First-principles data

compound; space group; method; result; measured
monoclinic Rh₃YO₆; C2/m, No. 12; DFT-HSE06; computed minimum vertical gap between the valence and conduction bands 3.43 eV; -
cubic ordered RaZr₀.₅Ti₀.₅O₃; Fm3̄m, No. 225; DFT-HSE06; "computed minimum vertical gap between the valence and conduction bands 3.88 eV; mass per unit volume 8.13 g cm⁻³; signed distance to the hull of all other phases (positive above) 16 meV/atom"; -
monoclinic aluminum orthoniobate; -; DFT-r2SCAN; computed minimum vertical gap between the valence and conduction bands 4.25 eV; -
wurtzite manganese monoselenide; -; DFT-HSE06; "computed minimum vertical gap between the valence and conduction bands 3.23 eV; mass per unit volume 4.30 g cm⁻³; signed distance to the hull of all other phases (positive above) -279 meV/atom"; "MnSe (Fm-3m): density 5.45 g/cm³; MnSe (P63mc): band gap 3.5 eV (nanostructure, optical gap)"